DFT results

LDA predicts that hexagonal platinum disulphide [P6_3mc, No. 186] ((0001) biaxial strain, ε = -0.8%) has a volume of 18.1 Å³/atom. In experiments on unstrained PtS2 (P-3m1), the volume is 18.26 Å³/atom (diffraction).

PET-OMat-S (machine-learned potential) gives HfGe3O8 [P2/m] a volume of 10.5 Å³/atom.